DFT results

r2SCAN meta-GGA run on Ti3Si4C7 (R3m), +2.4% biaxial strain in the (0001) plane, other dimensions held (remark: doubtful) finished: electron effective mass = 0.85 m_e
CHGNet 0.3.0 (machine-learned potential) run on Rb2TeCl4Br2 (I4/mmm) finished: volume = 34.2 Å³/atom
r2SCAN+D3(BJ) run on orthorhombic silicon disulfide finished: volume = 24.1 Å³/atom [experimental value: volume 24.96 Å³/atom (diffraction)]
RPA@r2SCAN run on AgRu (P4/mmm) (remark: doubtful: it includes the strain energy of another functional's geometry) finished: formation energy = 0.65 eV/atom
HSEsol run on AlGaSSe2 (Cm), Cm order with 71% unlike pairs finished: theoretical band gap = 2.72 eV
HISS run on Hf2Ti2Cu3 (P3m1) finished: theoretical band gap = 0.00 eV
DFT (PBEsol) run on Co7Fe (Imm2) finished: magnetic moment = 1.66 μB/atom
r2SCAN meta-GGA run on potassium hexafluorogallate (I4/m), on the lattice of K3AlF6 finished: theoretical band gap = 7.25 eV
DFT-LDA run on BaIrPtSe6 (P312) (remark: doubtful: it includes the strain energy of another functional's geometry) finished: formation energy = -0.43 eV/atom
r2SCAN meta-GGA run on PdIn5 (P4/mmm) finished: lattice constant a = 4.616 Å, lattice constant c = 7.075 Å, density = 7.496 g/cm³, mean distance to the nearest neighbour = 2.829 Å, shortest distance from In to its first shell of neighbours = 2.787 Å, longest distance from In to its first shell of neighbours = 3.264 Å
DFT (PBEsol) run on FeTi2Si2 (P4/mbm) finished: density of states within about 0.2 eV of the Fermi level = 0.605 states/eV per atom, spin polarisation near the Fermi level = -9.80 %, largest spin moment on one atom = 0.908 μB
OFR2 run on tetragonal SrCuO2, at 4 GPa finished: volume = 12.6 Å³/atom
DFT (PBEsol) run on La3Sc3P2As3Sb (Cm) finished: formation energy = -1.32 eV/atom
HSE06 hybrid DFT run on GeCO4 (I-4) finished: volume = 11.1 Å³/atom
DFT (PBEsol) run on Hf5Zn2Al (I4/mmm) finished: lowest optical phonon at the zone centre (negative if imaginary) = 87.68 cm⁻¹
GW (G0W0 from r2SCAN) run on Sr2Hf2ZrO8 (C2/m) finished: theoretical band gap = 6.23 eV
DFT (PBEsol) run on Fe3Ni (Immm), at 2 GPa finished: mean Fermi velocity = 2.664 10⁵ m/s, spin polarisation near the Fermi level = -54.03 %, largest spin moment on one atom = 2.599 μB
r2SCAN meta-GGA run on FePt3 (R-3m) finished: magnetic moment = 1.01 μB/atom [experimental value: Fe0.25Pt0.75 (alloy, Fm-3m): saturation moment per atom 0.94 μB (4.2 K, magnetization)]
rVV10 run on BaSrTl4O4 (P2/m) finished: volume = 22.3 Å³/atom
PET-OMat-S (machine-learned potential) run on Ta5Ti3 (Im-3m) (remark: without LO-TO splitting) finished: highest zone-center phonon = 203 cm-1
r2SCAN meta-GGA run on Mg6STeSe4 (C2/m) finished: formation energy = -1.39 eV/atom
DFT (PBEsol) run on HgZnO2 (R-3m), -2.4% biaxial strain in the (10-10) plane, other dimensions held (remark: doubtful) finished: electron effective mass = 0.39 m_e
WC run on Mn2CoIn (F-43m) (remark: doubtful) finished: density of states within about 0.2 eV of the Fermi level = 0.522 states/eV per atom, mean Fermi velocity = 1.726 10⁵ m/s, spin polarisation near the Fermi level = 23.53 %, largest spin moment on one atom = 2.984 μB, magnetocrystalline anisotropy (positive for an easy axis) = 0.000 meV/atom, magnetocrystalline anisotropy per volume (positive for an easy axis) = 0.000 MJ/m³
r2SCAN meta-GGA run on VRh2Ga (I4/mmm) finished: magnetic moment = 0.22 μB/atom